Simulation summary

At the SevenNet-0 (machine-learned potential) level, hexagonal SrPdO₃ (space group #194) shows a C11 of 133.9 GPa, a C12 of 61.01 GPa, a C13 of 44.01 GPa, a C33 of 117.9 GPa and a C44 of -21.16 GPa.

According to WC, hexagonal CuLaPd (space group #189) has a density of states within about 0.2 eV of the Fermi energy of 0.531 states/eV per atom.

According to PBEsol, monoclinic Cu₂HgSnS₃Te (space group #8) has a cell volume per atom of 23 Å3/atom.

According to MACE-MPA-0 (machine-learned potential), tetragonal Mn₁₄CrCo (space group #123) (at 4 GPa) has a cell volume per atom of 11 Å3/atom.

According to LDA, tetragonal MnSi₂ (space group #123) (remark: doubtful: it includes the strain energy of another functional's geometry) has a formation energy from the elements of -0.2 eV per atom.

In the lab, unstrained In6WO12 (R-3) shows a = 9.494, c = 8.952 Å. According to HSE06, rhombohedral In₆WO₁₂ (space group #148) (+0.75% biaxial strain in the (11-20) plane) has a lattice parameter c of 9.016 Å, a crystallographic density D_x of 7.501 g/cm^3, a mean NN distance of 2.018 Å, a shortest In–X distance (X in the first shell) of 2.065 Å, a maximum first-shell bond length around indium of 2.309 Å and a (112̄0) out-of-plane strain of -0.756 %.

Experiment gives La2NiO4 (I4/mmm) a volume of 13.61 Å³/atom (diffraction). At the SevenNet-l3i5 (machine-learned potential) level, HTT La₂NiO₄ (remark: not the ground state) shows a cell volume per atom of 14 Å3/atom.

In experiments on FeNi2Ga (orthorhombic martensite) at ambient pressure, the saturation moment per atom is 0.792 μB (5 K). According to PBEsol, tetragonal FeNi₂Ga (space group #123) (at 2.5 GPa) has a magnetic moment of 0.8 μB per atom.

In experiments on AuI (P42/ncm), the formation enthalpy is 0 eV/atom (298 K). According to rev-vdW-DF2, AuI (space group Cmcm) (remark: doubtful: it relaxed to a cell whose proportions differ from the given one's by over 8%) has a formation energy from the elements of -0.2 eV per atom.

According to PBEsol, monoclinic PbTi₄O₉ (space group #5) has a formation energy from the elements of -2.8 eV per atom.

According to PBEsol, triclinic Na₂Ba₂UO₂S₄ (space group #2) (+4.5% biaxial strain in the (001) plane) has a strain energy of 17.71 meV per atom and an average in-plane stress (tensile positive) of 2.591 GPa.

According to r2SCAN, monoclinic AgOF (space group #12) has a cell volume per atom of 14 Å3/atom.